First-principles data

Calculations on Ta2Mo2Ge3Si5 (space group Amm2) with r2SCAN yield a volumetric mass density of 8.663 g/cc, an average nearest-neighbor distance of 2.657 angstrom, a lattice constant a of 9.268 angstrom, a unit-cell parameter b of 4.649 angstrom, a lattice parameter c of 8.116 angstrom and a mean distance d$_{avg}$ of the 10 nearest atoms from the Ta site of 2.684 angstrom.
Calculations on Cs2TlBiF6 (space group Fm-3m) with PBE yield a volumetric mass density of 5.344 g/cc, an average nearest-neighbor distance of 2.571 angstrom, a lattice constant a of 9.952 angstrom and a mean distance d$_{avg}$ of the 2 nearest atoms from the F site of 2.488 angstrom. When Cs2TlBiF6 (Fm-3m) is measured, a = 9.727 Å (diffraction).
Calculations on WGeO4 (space group P4/mmm) with PBE yield a volumetric mass density of 8.941 g/cc, an average nearest-neighbor distance of 2.112 angstrom, a lattice constant a of 3.461 angstrom and a lattice parameter c of 4.970 angstrom.
With r2SCAN, we obtain for Ti$_2$BaSrO$_6$ (space group Amm2) a volumetric mass density of 5.552 g/cc, a lattice constant a of 7.870 angstrom, a unit-cell parameter b of 5.618 angstrom, a lattice parameter c of 5.637 angstrom and an average distance from the Ba site to its first coordination shell of 2.755 angstrom.
With PBEsol, we obtain for InPd$_5$ (space group Pmm2) a volumetric mass density of 11.54 g/cc, an average nearest-neighbor distance of 2.719 angstrom, a lattice constant a of 2.952 angstrom, a unit-cell parameter b of 4.427 angstrom, a lattice parameter c of 14.25 angstrom and a mean distance d$_{avg}$ of the 12 nearest atoms from the Pd site of 2.792 angstrom.
Calculations on cubic strontium titanate (biaxially strained by +1.6% in the (001) plane) with PBE yield a volumetric mass density of 4.867 g/cc, an average nearest-neighbor distance of 2.141 angstrom, a shortest O–neighbor distance in the first coordination shell of 1.952 angstrom, a maximum first-shell O–neighbour separation r$_{max}$ of 2.002 angstrom and a strain perpendicular to the (001) plane of -0.944 %. Experimentally, unstrained SrTiO3 (Pm-3m) has a density of 5.12 g/cm³ (293 K).
With r2SCAN, we obtain for TaLiSe$_3$ (space group R-3c) a volumetric mass density of 6.281 g/cc, an average nearest-neighbor distance of 2.526 angstrom, a lattice constant a of 6.742 angstrom, a lattice parameter c of 17.12 angstrom and a mean distance d$_{avg}$ of the 6 nearest atoms from the Ta site of 2.560 angstrom.
With PBEsol, we obtain for CuGaInO$_4$ (space group R3m) a volumetric mass density of 6.392 g/cc, an average nearest-neighbor distance of 1.972 angstrom, a lattice constant a of 3.381 angstrom, a lattice parameter c of 24.58 angstrom and a mean distance d$_{avg}$ of the 4 nearest atoms from the Cu site of 1.972 angstrom.
With PBE, we obtain for SnTiCaPbO$_6$ (space group I-4) a volumetric mass density of 6.651 g/cc, an average nearest-neighbor distance of 2.104 angstrom, a lattice constant a of 5.599 angstrom, a lattice parameter c of 8.120 angstrom and a mean distance d$_{avg}$ of the 12 nearest atoms from the Pb site of 2.842 angstrom.
Calculations on aluminum tantalate (space group Cmc2$_1$) with PBEsol yield a volumetric mass density of 6.346 g/cc, an average nearest-neighbor distance of 1.841 angstrom, a lattice constant a of 3.625 angstrom, a unit-cell parameter b of 15.93 angstrom, a lattice parameter c of 4.928 angstrom and a mean distance d$_{avg}$ of the 7 nearest atoms from the Al site of 2.216 angstrom. When AlTaO4 (alumotantite, Pbcn) is measured, the density is 7.47 g/cm³.
Calculations on NaNbO3 (space group R3m) with PBEsol yield a volumetric mass density of 4.419 g/cc, a lattice constant a of 5.567 angstrom, a lattice parameter c of 6.884 angstrom and a mean distance d$_{avg}$ of the 12 nearest atoms from the Na site of 2.805 angstrom. As measured, NaNbO3 (orthorhombic, Pbcm) has a density of 4.55 g/cm³.
Calculations on Nb2InC MAX phase (space group P63/mmc) with PBEsol yield a volumetric mass density of 8.422 g/cc, an average nearest-neighbor distance of 2.380 angstrom, a lattice constant a of 3.154 angstrom, a lattice parameter c of 14.31 angstrom and a mean distance d$_{avg}$ of the 3 nearest atoms from the Nb site of 2.171 angstrom. In experiments on it, the density is 8.3 g/cm³ (theoretical density from lattice parameters) and a = 3.17 Å (MAX phase).
Calculations on MoSbF (space group P-6m2) with PBE+D3(BJ) yield a volumetric mass density of 7.231 g/cc, an average nearest-neighbor distance of 2.529 angstrom, a lattice constant a of 3.109 angstrom, a lattice parameter c of 12.99 angstrom and a mean distance d$_{avg}$ of the 9 nearest atoms from the Sb site of 3.009 angstrom.
Calculations on Sn$_2$Si$_5$Ge$_7$ (space group Imm2) (Imm2 ordering, 43% unlike pairs) with r2SCAN yield a volumetric mass density of 4.532 g/cc, an average nearest-neighbor distance of 2.433 angstrom, a lattice constant a of 4.031 angstrom, a unit-cell parameter b of 28.23 angstrom and a lattice parameter c of 5.707 angstrom.
Calculations on NaCl-type ytterbium monoselenide (biaxially strained by +2% in the (001) plane) with PBEsol yield a volumetric mass density of 8.303 g/cc and a strain perpendicular to the (001) plane of -0.405 %.
With PBE, we obtain for ZnPtMn$_2$ (space group P4/mmm) a volumetric mass density of 10.60 g/cc, an average nearest-neighbor distance of 2.664 angstrom, a lattice constant a of 3.195 angstrom, a lattice parameter c of 5.683 angstrom and a mean distance d$_{avg}$ of the 14 nearest atoms from the Pt site of 2.849 angstrom.
With PBE, we obtain for AlMn$_2$Nb (space group Fm-3m) a volumetric mass density of 7.088 g/cc, an average nearest-neighbor distance of 2.595 angstrom, a lattice constant a of 5.994 angstrom and a mean distance d$_{avg}$ of the 8 nearest atoms from the Nb site of 2.595 angstrom.
Calculations on indium antimonide (space group Cmcm) with PBE yield a volumetric mass density of 6.694 g/cc, an average nearest-neighbor distance of 3.003 angstrom, a lattice constant a of 6.102 angstrom, a unit-cell parameter b of 6.255 angstrom, a lattice parameter c of 18.45 angstrom and a minimum nearest-neighbour distance for In of 3.051 angstrom. Measurements on InSb (cubic, F-43m) find a density of 5.775 g/cm³ (300 K).
With PBEsol, we obtain for PbMgO$_3$ (space group Pm-3m) a volumetric mass density of 6.418 g/cc, an average nearest-neighbor distance of 2.256 angstrom, a lattice constant a of 4.166 angstrom and a mean distance d$_{avg}$ of the 12 nearest atoms from the Mg site of 2.946 angstrom.
With PBEsol, we obtain for Er2CH2 (space group I-4m2) a volumetric mass density of 5.694 g/cc, an average nearest-neighbor distance of 2.178 angstrom, a lattice constant a of 4.014 angstrom, a lattice parameter c of 12.61 angstrom and a mean distance d$_{avg}$ of the 5 nearest atoms from the Er site of 2.229 angstrom.
With PBE, we obtain for Mn$_2$Rh$_2$SbPb$_3$ (space group Pm) a volumetric mass density of 10.21 g/cc, an average nearest-neighbor distance of 2.718 angstrom, a lattice constant a of 5.430 angstrom, a unit-cell parameter b of 4.275 angstrom, a lattice parameter c of 7.419 angstrom and a ∠(a, c) of the conventional cell of 90.01 °.
With PBE, we obtain for cubic potassium tantalate a volumetric mass density of 6.808 g/cc, an average nearest-neighbor distance of 2.181 angstrom, a lattice constant a of 4.029 angstrom and a mean distance d$_{avg}$ of the 12 nearest atoms from the K site of 2.849 angstrom. Measurements on it find a density of 7.022 g/cm³ (cubic perovskite, calculated from crystal structure) and a = 3.98 Å (cubic).
Calculations on RuNiSi4 (space group R-3m) with PBEsol yield a volumetric mass density of 5.416 g/cc, an average nearest-neighbor distance of 2.352 angstrom, a lattice constant a of 3.862 angstrom, a lattice parameter c of 19.38 angstrom and a mean distance d$_{avg}$ of the 8 nearest atoms from the Ni site of 2.354 angstrom.
With rev-vdW-DF2, we obtain for TaSi$_2$C$_3$ (space group P3m1) a volumetric mass density of 6.726 g/cc, an average nearest-neighbor distance of 1.870 angstrom, a lattice constant a of 2.866 angstrom, a lattice parameter c of 9.481 angstrom and an average distance from the Ta site to its first coordination shell of 2.203 angstrom.